## RuCuAl₃ (I4mm), (1 1 0)-oriented surface, film 8.8 angstroms in thickness
DFT-LDA results
remark: doubtful
average DOS within approximately ±0.2 eV of the Fermi level: 0.397 states/eV per atom

## Sr₃Al₂Sn₄ (C2/m), (0 1 0)-oriented surface, film 6.8 angstroms in thickness
GGA-PBEsol results
average DOS within approximately ±0.2 eV of the Fermi level: 0.443 states/eV per atom

## chalcopyrite silver aluminum selenide (I-42d), lead replacing silver, 1 out of 10
r2SCAN meta-GGA results
theoretical widest band gap in the vicinity of the Fermi level: 1.857 eV
theoretical gap between the highest occupied and lowest unoccupied levels: 0.000 eV
lab value: undoped AgAlSe2 (I-42d): band gap 2.5 eV

## ScZrPSe (R3m), (11-20)-oriented surface, film 5.5 angstroms in thickness
GGA-PBEsol results
work function φ: 3.60 eV

## Ca₂MgS₃ (Immm), (0 1 0)-oriented surface, film 13.8 angstroms in thickness
r2SCAN meta-GGA results
theoretical E_gap: 3.19 eV

## TaTi₅O₁₂ (C2/m), sulfur replacing oxygen (site 2 of 5), 1 out of 24
r²SCAN+D3(BJ) results
substitution energy E_sub: 4.65 eV

## MnCo₂Al (Fm-3m), iridium replacing cobalt, 1 out of 16
GGA-PBEsol results
average DOS within approximately ±0.4 eV of the Fermi level: 0.674 states/eV per atom
spin polarisation of the electronic states near the Fermi level: 68.39 %
net magnetic moment of the simulation cell (spin only): 32.08 Bohr magnetons
highest spin moment of any atom: 2.634 Bohr magnetons

## sodium bifluoride (Pnnm), mercury replacing sodium, 1 out of 8
SCAN+rVV10 results
theoretical widest band gap in the vicinity of the Fermi level: 3.971 eV
theoretical gap between the highest occupied and lowest unoccupied levels: 0.659 eV

## Ba2SnTiO6 (Fm-3m)
GGA-PBEsol results
ΔEf: -2.81 eV per atom

## Ta3VPt4 (Fmm2)
SevenNet-0 (machine-learned potential) results
ΔEf: -0.66 eV per atom

## TaIrCu₂Ni₂ (Imm2)
MS-PBEl results
V/N: 12.1 A^3/atom

## Hf4MoPd3 (P4/mmm), (110) surface, 9.2 Å film
HSE12s results
remark: doubtful: it includes the strain energy of another functional's geometry
E_surf: 1.80 J/m^2

## TiFeAl₂ (F-43m)
vdW-DF2 results
theoretical E_gap: 0.43 eV

## Ba₂CaPd₃O₆ (Fmmm), gallium replacing palladium (site 2 of 2), 1 out of 6
HSE06 hybrid DFT results
theoretical widest band gap in the vicinity of the Fermi level: 2.092 eV
theoretical gap between the highest occupied and lowest unoccupied levels: 2.092 eV
net magnetic moment of the simulation cell (spin only): 1 Bohr magnetons
highest spin moment of any atom: 0.695 Bohr magnetons

## YScSe2 (P4/mmm), Cl substituting for Se (next to 2 Sc and 4 Y), 1 in 16
r2SCAN meta-GGA results
average DOS within approximately ±0.4 eV of the Fermi level: 0.610 states/eV per atom

## Ca₂Ir₂GaGe (P4mm)
r2SCAN meta-GGA results
average DOS within approximately ±0.4 eV of the Fermi level: 0.403 states/eV per atom
G_VRH: 48.69 GPa
isotropic Young's modulus in the Voigt–Reuss–Hill (VRH) scheme: 120.2 GPa
elastic tensor component C11: 177.8 GPa
elastic tensor component C12: 49.46 GPa
elastic tensor component C13: 41.06 GPa

## tin sesquiselenide (Pnma)
GGA-PBEsol results
bulk modulus B0: 30 GPa

## NbFeIrAl (F-43m), (1 1 0)-oriented surface, film 8.6 angstroms in thickness
HISS results
magnetic moment: 0.50 μB/atom

## TaMn (Pm-3m), (110) surface, 8.6 Å film
HSE06 hybrid DFT results
theoretical E_gap: 0.00 eV

## CaLaCuGa (F-43m), (1 1 0)-oriented surface, film 7.7 angstroms in thickness
HSE06 hybrid DFT results
remark: doubtful: it includes the strain energy of another functional's geometry
E_surf: 0.82 J/m^2

## Ca₂ScPt₇P₃ (I-4m2)
r2SCAN meta-GGA results
average DOS within approximately ±0.4 eV of the Fermi level: 0.303 states/eV per atom

## ZrTiTe2Se2 (P2/m)
r²SCAN+D3(BJ) results
mean Te–neighbor distance (3 nearest neighbors): 2.850 Å

## Pt₅S₅Se₄Te (P3m1)
GFN1-xTB (tight binding) results
average DOS within approximately ±0.4 eV of the Fermi level: 0.274 states/eV per atom

## NaLuSe₂ (R-3m), (10-10)-oriented surface, film 10.4 angstroms in thickness
AM05 results
remark: doubtful: it includes the strain energy of another functional's geometry
E_surf: 1.24 J/m^2